Computed values

In the lab, unstrained SiO2 (phase not stated) shows a band gap of 9.0 eV (indirect). According to DFT-PBEsol, silica (space group Pna2$_1$) (+2.4% uniaxial strain along [001]) has a calculated band gap E$_g$ of 5.59 eV.
According to DFT (LDA), WMoN2I2 (space group P-6m2) has a calculated band gap E$_g$ of 0.00 eV.
At the WC level, Ta$_3$VO$_{10}$ (space group Pm) shows a calculated band gap E$_g$ of 1.11 eV.
When unstrained Zr0.5Ti0.5O2 (alloy, Pbcn) is measured, the band gap is 3.65 eV (diffuse reflectance at room temperature). At the DFT (LDA) level, ordered Zr$_{0.5}$Ti$_{0.5}$O$_2$ (space group Cmmm) (+1.2% biaxial strain in the (001) plane) shows a calculated band gap E$_g$ of 2.09 eV.
According to HSEsol, ordered Cd$_{0.5}$Zn$_{0.5}$O (space group P3m1) (+1% biaxial strain in the (0001) plane) has a calculated band gap E$_g$ of 1.34 eV.
According to PBE+rVV10L, WMo$_2$VS$_8$ (space group Imm2) (+2.25% shear strain between [001] and [010]) has a calculated band gap E$_g$ of 0.00 eV.
According to DFT-HSE06, BaPbS$_2$ (space group R$\bar{3}$m) has a calculated band gap E$_g$ of 2.45 eV.
At the DFT-r2SCAN level, CdSnO$_2$ (space group I4mm) (on the lattice of ZnSnO2) shows a calculated band gap E$_g$ of 1.17 eV.
At the HSE06@PBE level, tetragonal barium carbide (space group I4/mmm) shows a calculated band gap E$_g$ of 2.78 eV.
According to HSE03, Sb$_4$AlGaN$_6$ (space group Cm) has a calculated band gap E$_g$ of 1.70 eV.
Measurements on AlAs (F-43m) find a band gap of 2.15 eV (zincblende, 300 K, indirect, excitonic gap, photoluminescence). At the GW (G₀W₀@PBEsol) level, aluminum arsenide shows a calculated band gap E$_g$ of 2.02 eV.
When unstrained CsI (Pm-3m) is measured, the band gap is 6.2 eV. According to GW (G₀W₀@PBE), NaCl-type cesium iodide (+1.5% biaxial strain in the (001) plane) has a calculated band gap E$_g$ of 5.89 eV.
At the DFT-r2SCAN level, LaBrCl$_2$ (space group Pm) (+3% uniaxial strain along [100], other dimensions held) shows a calculated band gap E$_g$ of 4.10 eV.
According to optB88-vdW, HfPtSe$_3$Te (space group P3m1) (remark: doubtful: so small a gap may close between the k-points) has a calculated band gap E$_g$ of 0.02 eV.
When SbSI (Pnma) is measured, the optical gap is 1.95 eV (paraelectric, 300 K, optical absorption edge). According to rev-vdW-DF2, paraelectric antimony sulfoiodide (space group Pnma) has a calculated band gap E$_g$ of 1.53 eV.
At the DFT (LDA) level, scandium tantalate (space group Cmc2$_1$) (-1.2% uniaxial strain along [100]) shows a calculated band gap E$_g$ of 3.44 eV.
At the HSE06@PBE level, ZnHgSSe (space group P3m1) shows a calculated band gap E$_g$ of 1.18 eV.
In the lab, ZnS (P63mc) shows a band gap of 3.85 eV (4H). At the HSE06@PBE level, 4H-ZnS (space group P63mc) (started as P63mc (form 1)) shows a calculated band gap E$_g$ of 3.20 eV.
According to HSE06@PBE, chair graphane (CH) has a calculated band gap E$_g$ of 4.86 eV.
At the GFN1-xTB (tight binding) level, GeSi$_5$C$_6$ (space group P3m1) (on the lattice of SnSi5C6) shows a calculated band gap E$_g$ of 2.29 eV.
At the DFT (LDA) level, Cs3Ca2Cl7 (space group I4/mmm) shows a calculated band gap E$_g$ of 5.04 eV.
At the DFT (LDA) level, ScNO$_4$ (space group I4$_1$/amd) shows a calculated band gap E$_g$ of 3.42 eV.
At the DFT-PBEsol level, η-AuSn$_4$ (space group Ccce) (on the lattice of CuSn4) shows a calculated band gap E$_g$ of 0.00 eV.
At the LDA (VWN) level, Cu$_2$CdSnO$_4$ (space group P$\bar{3}$m1) (at 16 GPa) shows a calculated band gap E$_g$ of 0.00 eV.
At the PBE0@PBE level, YGe$_2$TaO$_8$ (space group I$\bar{4}$m2) shows a calculated band gap E$_g$ of 6.21 eV.
According to RPBE, ordered CdSe$_{0.5}$Te$_{0.5}$ (space group R3m) has a calculated band gap E$_g$ of 0.28 eV.
According to DFT-PBE, a sheet of TiS2 (on the lattice of SnS2) has a calculated band gap E$_g$ of 0.66 eV.
In the lab, GeS0.25Se0.75 (alloy, Pnma) shows a band gap of 1.27 eV (nanostructure, diffuse reflectance). According to HSE06@PBE, ordered GeS$_{0.25}$Se$_{0.75}$ (space group Pmc2$_1$) (-3% uniaxial strain along [100]) has a calculated band gap E$_g$ of 1.30 eV.
According to DFT-PBEsol, AgAu$_2$Sn (space group R3m) (on the lattice of AgCu2Sn) has a calculated band gap E$_g$ of 0.00 eV.
According to HSE06@PBE, GeSi$_5$C$_5$Sn (space group R3) (+2% biaxial strain in the (0001) plane) has a calculated band gap E$_g$ of 2.18 eV.
At the DFT (LDA) level, HgBi$_2$TiO$_6$ (space group P4mm) (at 6 GPa) shows a calculated band gap E$_g$ of 1.85 eV.
At the rVV10 level, LaVSe$_4$ (space group P2/m) shows a calculated band gap E$_g$ of 0.00 eV.